First-principles data

MnS (P63/mmc), -2.4% uniaxial strain along [11-20], other dimensions held | DFT-PBE | net magnetic moment μ: 0.00 Bohr magnetons per atom
Co1 Ge1 Mn1 Ni1 (F-43m, cubic) | DFT-r2SCAN | net magnetic moment μ: 1.45 Bohr magnetons per atom [observed: Co1 Ge1 Mn1 Ni1 (alloy, Fm-3m): saturation moment per atom = 1.025 μB (5 K, magnetisation isotherm to 50 kOe)]
Bi2 Br1 Dy1 O4 (P4/mmm, tetragonal), fixed DyBi2O4Cl cell | DFT-PBE | net magnetic moment μ: 0.63 Bohr magnetons per atom
VSnPtSe6 (P3m1), +2% biaxial strain in the (0001) plane | DFT (LDA) | net magnetic moment μ: 0.14 Bohr magnetons per atom
Mn3 Sb1 (Pm-3m, cubic) | DFT-PBEsol | net magnetic moment μ: 1.50 Bohr magnetons per atom
NbVO5 (Pnma) | DFT-r2SCAN | net magnetic moment μ: 0.00 Bohr magnetons per atom
Br1 Re1 Sb1 (P-6m2, hexagonal) | optB88-vdW | net magnetic moment μ: 0.16 Bohr magnetons per atom
KV4O9 (Pmn21) | PBE+U | net magnetic moment μ: 0.21 Bohr magnetons per atom
Hf1 O8 V3 (Pmmm, orthorhombic) | optB88-vdW | net magnetic moment μ: 0.25 Bohr magnetons per atom
Mo3 S5 Se3 V1 (P3m1, trigonal) | DFT-PBE | net magnetic moment μ: 0.07 Bohr magnetons per atom
Al5 Ba3 Gd2 Sn1 (P-6m2, hexagonal) | PBE+U | net magnetic moment μ: 1.38 Bohr magnetons per atom
H3 K1 V1 (Pm-3m, cubic) | DFT-r2SCAN | net magnetic moment μ: 0.00 Bohr magnetons per atom